Simulation summary

Task: estimate the DFT (LDA) result for AlB₃N₃P (space group P3m1).
Answer: formation energy per atom -1.04 eV/atom

Task: estimate the vdW-DF-cx result for intermetallic IrRh (space group P4/mmm) ((001)-plane biaxial strain: -2.25%).
Answer: calculated energy band gap 0.00 eV

Task: estimate the PBE0 result for ordered AlAs₀.₅Sb₀.₅ (space group R3m) (uniaxial strain ε = +3% along [112̄0]).
Answer: calculated energy band gap 1.51 eV

Q: What does DFT-PBEsol give for 14H-CSi (uniaxial strain ε = +1.6% along [11̄00])?
A: The average volume per atom is 10.5 A^3/atom.
When unstrained CSi (P3m1) is measured, the volume is 10.35 Å³/atom (diffraction).

Q: What does DFT-PBEsol give for intermetallic In₂CuSn (space group C2/m) (under 1.5 GPa)?
A: The cell length a is 5.659 Å, the b lattice parameter is 3.304 Å, the length of lattice vector c is 9.451 Å, the mass density is 8.041 g/cm3, the mean nearest-neighbour distance is 2.783 Å and the shortest Cu nearest-neighbour distance is 2.663 Å.

Q: What does PET-OMat-S (machine-learned potential) give for ordered Al₀.₅Ga₀.₅N (space group P4/mmm)?
A: The bulk elastic modulus is 212 GPa.

Q: What does DFT-PBE give for AlInPSb (space group R3m)?
A: The mass density is 4.365 g/cm3, the mean nearest-neighbour distance is 2.585 Å, the cell length a is 4.264 Å, the length of lattice vector c is 21.35 Å and the ⟨dNN⟩ (Al site, 4-fold coordination) is 2.576 Å.

Task: estimate the Stillinger-Weber (force field) result for Cd3Zn5S8 (space group P3m1) (+1% uniaxial strain along [1-100]).
Answer: strain energy Es 0.727 meV/atom and σ_uniaxial (tensile > 0) 1.095 GPa

Q: What does DFT-PBEsol give for In3PSb2 (space group Imm2) (+1.5% uniaxial strain along [100], other dimensions held)?
A: The strain energy Es is 1.808 meV/atom and the σ_uniaxial (tensile > 0) is 1.232 GPa.

Task: estimate the r2SCAN+D3(BJ) result for ordered Mg₀.₅Hg₀.₅Br₂ (space group P4̄m2) (remark: doubtful: it includes the strain energy of another functional's geometry).
Answer: formation energy per atom -1.27 eV/atom

Task: estimate the SevenNet-l3i5 (machine-learned potential) result for EuGeSb₂ (space group P3m1) (remark: doubtful: it relaxed to a cell whose proportions differ from the given one's by over 8%).
Answer: bulk elastic modulus 21 GPa

Q: What does DFT-PBEsol give for HfVNb₂N₄ (hafnium vanadium niobium nitride) (space group P2/m)?
A: The average DOS within approximately ±0.2 eV of the Fermi level is 0.540 states/eV per atom, the DOS spin polarization near EF is 12.72 % and the largest on-site spin moment is 0.591 μ_B.

Task: estimate the mBJ result for ordered PbS₀.₃₇₅Se₀.₆₂₅ (space group Pm) ((001)-plane biaxial strain: -1.6%) (remark: doubtful).
Answer: directionally averaged hole effective mass (harmonic mean) 0.168 m₀

Q: What does DFT-PBE give for TiNbSe₄ (titanium niobium selenide) (space group P4̄m2)?
A: The calculated energy band gap is 0.00 eV.

Task: estimate the DFT-PBE result for TaVO₅ (tantalum vanadium oxide) (space group Pm).
Answer: formation energy per atom -2.49 eV/atom

Task: estimate the DFT-PBEsol result for tetragonal ZrOS (space group P4/nmm) (-1.2% biaxial strain in the (110) plane).
Answer: conduction-band effective mass 0.39 m₀

Q: What does RPBE give for corundum-type In₂O₃ (remark: doubtful: it includes the strain energy of another functional's geometry)?
A: The ΔE relative to Pbcn is -26.63 meV/atom.

Q: What does DFT-PBE give for rock-salt LaSb ((001)-plane biaxial strain: +1%)?
A: The mass density is 6.066 g/cm3, the mean nearest-neighbour distance is 3.265 Å, the shortest Sb nearest-neighbour distance is 3.265 Å, the d_max from Sb to its first coordination shell is 3.306 Å and the ε⊥ (normal to the (001) plane) is -0.238 %.

Q: What does DFT-PBEsol give for α-Li₃N ((0001)-plane biaxial strain: +1%)?
A: The strain energy Es is 0.992 meV/atom and the average in-plane stress (tensile positive) is 1.508 GPa.

Q: What does PBE+U give for CsRb₂MnF₇ (cesium rubidium manganese fluoride) (space group P4/mbm)?
A: The largest on-site spin moment is 2.970 μ_B.

Q: What does PET-OMat-S (machine-learned potential) give for ordered Ge₀.₂₅Si₀.₇₅O₂ (space group C2/m) ((001)-plane biaxial strain: -0.5%)?
A: The average volume per atom is 8.4 A^3/atom.

Task: estimate the PET-OMat-S (machine-learned potential) result for MoC₂ (molybdenum carbide) (space group P6₂22) (remark: without LO-TO splitting).
Answer: highest phonon wavenumber at q = 0 (without LO–TO splitting) 689 cm-1

Q: What does DFT-r2SCAN give for MnCoNi2 (space group Pmmm) (+1% uniaxial strain along [001], other dimensions held)?
A: The net magnetic moment μ is 0.00 μB/atom.

Task: estimate the DFT-PBE result for SrCo₃O₄ (strontium cobalt oxide) (space group Pm3̄m).
Answer: mass density 5.792 g/cm3, mean nearest-neighbour distance 2.275 Å, cell length a 4.549 Å and ⟨dNN⟩ (Co site, 6-fold coordination) 2.275 Å

Task: estimate the DFT-PBE result for c-HfO₂.
Answer: mass density 10.59 g/cm3, mean nearest-neighbour distance 2.205 Å, cell length a 5.092 Å and minimum distance from Hf to any other atom 2.205 Å
Experiment gives it a density of 10.43 g/cm³ (cubic) and a = 5.11 Å (cubic).

Q: What does rev-vdW-DF2 give for NbW₂MoSe₈ (niobium tungsten molybdenum selenide) (space group Pmm2) (uniaxial strain ε = +2% along [001]) (remark: doubtful: the average over energy may be far from the value at the Fermi level itself, and can even change the other way)?
A: The average DOS within approximately ±0.4 eV of the Fermi level is 0.269 states/eV per atom.

Task: estimate the DFT (LDA) result for Co2HfSi2 (space group I4/mmm).
Answer: average volume per atom 12.7 A^3/atom

Q: What does optB88-vdW give for LaAl₂NbO₇ (lanthanum aluminum niobium oxide) (space group Cmcm)?
A: The calculated min. direct gap is 3.317 eV.

Q: What does DFT-PBEsol give for Li₂BaSrBr₆ (lithium barium strontium bromide) (space group P4/mmm)?
A: The mass density is 4.590 g/cm3, the mean nearest-neighbour distance is 2.736 Å, the cell length a is 5.066 Å, the length of lattice vector c is 10.12 Å and the ⟨dNN⟩ (Br site, 2-fold coordination) is 2.533 Å.

Task: estimate the vdW-DF-C09 result for Al5P3As2 (space group R3m).
Answer: conduction-band effective mass 0.33 m₀

Task: estimate the DFT-PBEsol result for Hf₂O₈SiW (space group Pm).
Answer: average DOS within approximately ±0.4 eV of the Fermi level 0.234 states/eV per atom

Q: What does PET-OMat-S (machine-learned potential) give for Nb₂WVO₈ (niobium tungsten vanadium oxide) (space group Cmm2) (remark: not the ground state; doubtful: it relaxed to a cell whose proportions differ from the given one's by over 8%)?
A: The average volume per atom is 12.2 A^3/atom.